Simulation summary

## δ-HfN, element: Hf
r²SCAN, initial state alone results
average hafnium 4f7/2 XPS binding energy (initial-state estimate): 14.99 eV
initial-state ΔEB of Hf 4f7/2 (max − min over sites): 0.00 eV

## rhombohedral BaGe₇P₁₂ in R-3, no. 148
HSE results
computed smallest direct gap: 1.74 eV
computed band-gap energy (incl. SOC): 1.65 eV
expt.: band gap = 1.6 eV (powder, diffuse reflectance)

## beta-Ti₃Au(310) slab
r²SCAN results
surface energy per unit area: 2.18 J/m²

## monoclinic Cd₃Se₂S in Cc, no. 9, Feᵢ defect
r²SCAN+rVV10 results
remark: sensitive to the k-mesh, may include the filling of a band
interstitial iron binding energy: -2.59 eV

## orthorhombic Ca₅Al₂Sb₆(110) slab in Pbam, no. 55, slab: large
the study of adsorption in HSE06 (starting from r²SCAN's structures) results
adsorption energy E_ads of CO calculated with the HSE06 hybrid functional: -0.59 eV

## tetragonal Rb₂K₂OCl₂ in I4/mmm, no. 139
r²SCAN+rVV10 results
density: 2.65 g/cm^3
formation energy with respect to competing phases: 23 meV/atom
energy of cohesion: 3.08 eV per atom

## tetragonal NiIr₃ in I4/mmm, no. 139
r²SCAN results
bulk modulus B: 330 GPa

## cubic CoIr₃(111) slab in Pm-3m, no. 221
r²SCAN results
work function: 5.31 eV

## monoclinic Y₂W₂O₇ in C2/m, no. 12
r²SCAN+U results
surface oxygen vacancy formation energy: 3.81 eV

## Zn3TeSe2 in Cc, Tl on Zn's site
the study of a defect (r²SCAN+rVV10, along one configuration coordinate) results
FWHM of the defect emission band at room temperature: 0.34 eV
Huang-Rhys factor of the defect: 21.5

## Mg8Sn7BAs16 in I-4
HSEsol results
E_form: -0.31 eV per atom

## orthorhombic PbHfS₃(101) slab in Pnma, no. 62
r²SCAN+rVV10 results
surface energy per unit area: 0.42 J/m²

## orthorhombic TiCoB₃(010) slab in Cmcm, no. 63
r²SCAN results
remark: on (010), O next to Co, H to B
Ea(H₂O(g) dissociative adsorption, r2SCAN): 0.40 eV
energy barrier for H₂O dissociation from the molecularly adsorbed state (r²SCAN): 1.08 eV
r2SCAN transition-state energy for H₂O dissociation: 0.4 eV

## triclinic Ba₂WO₅ in P1, no. 1
HSE results
magnetization M: 0.00 μB/atom

## Sr2MgWO6 in I4/m
r²SCAN results
density: 6.45 g/cm^3
formation energy with respect to competing phases: -56 meV/atom
energy of cohesion: 6.04 eV per atom

## orthorhombic CuScSnS₃ in Cmc2₁, no. 36
r²SCAN results
density: 4.39 g/cm^3
formation energy with respect to competing phases: 31 meV/atom
energy of cohesion: 4.47 eV per atom

## orthorhombic CuBi in Pmma, no. 51
r²SCAN+rVV10 results
average volume per atom: 21.7 Å3/atom

## sperrylite (PtAs₂)
r²SCAN results
magnetization M: 0.00 μB/atom

## orthorhombic SrCuSn₂ in Cmcm, no. 63
r²SCAN+rVV10, for its lowest face results
E_surf: 0.77 J/m²
work function Φ: 3.73 eV

## Y5AsTe4 in R-3m
r²SCAN+rVV10 results
bulk modulus B: 70 GPa

## tetragonal Nb₂OsB₂(110) slab in P4/mnc, no. 128
r²SCAN results
surface energy per unit area: 3.14 J/m²

## monoclinic Tl₂Mn₃F₈ in C2/m, no. 12
r²SCAN+U results
remark: the magnetic order is undecided
magnetization M: 1.15 μB/atom

## orthorhombic Y₄ZnTe₃ in Cmmm, no. 65
r²SCAN+rVV10 results
density: 5.92 g/cm^3
formation energy with respect to competing phases: 27 meV/atom
energy of cohesion: 4.60 eV per atom
electronic DOS g(EF): 0.33 per eV per atom

## orthorhombic TiTaSi in Fmmm, no. 69
r²SCAN results
E_form: -0.69 eV per atom

## orthorhombic Sc₃InS(201) slab in Pnma, no. 62
RPBE results
remark: on the In side of (201), with the saddle 0.11 eV below the gas
Ea(H₂(g) dissociative adsorption, RPBE): 0.00 eV

## O'-form P₂O₅
HSE results
computed smallest direct gap: 7.44 eV

## wolframite InTaO4 in P2/c
derived from HSE06, and from the study of self-trapping (r²SCAN, with the carrier's self-interaction removed), with any spin-orbit correction results
computed energy gap, corrected for any spin-orbit coupling, minus the depth of the self-trapped hole (STH) state measured from the VBM: 3.47 eV

## monoclinic BaSiP₂ in C2/c, no. 15
r²SCAN+rVV10 results
density: 3.85 g/cm^3
formation energy with respect to competing phases: -17 meV/atom
energy of cohesion: 4.43 eV per atom

## rhombohedral CdAlSbSe(01-18) slab in R3m, no. 160
r²SCAN results
surface energy per unit area: 0.52 J/m²

## tetragonal Ag₂CuPSe₄ in I-4, no. 82, Alᵢ defect
a hydrogen-like model (on r²SCAN's band mass) results
remark: a hydrogen-like estimate
HSE06 donor charge transition level below the conduction band minimum: 0.01 eV

## CsLaCdTe3 in Cmcm
r²SCAN+rVV10 results
density: 5.40 g/cm^3
formation energy with respect to competing phases: -20 meV/atom
energy of cohesion: 3.68 eV per atom
expt.: density = 5.404 g/cm³ (orthorhombic, calculated from X-ray cell)

## orthorhombic TaWB(131) slab in Cmcm, no. 63
r²SCAN results
surface energy per unit area: 3.67 J/m²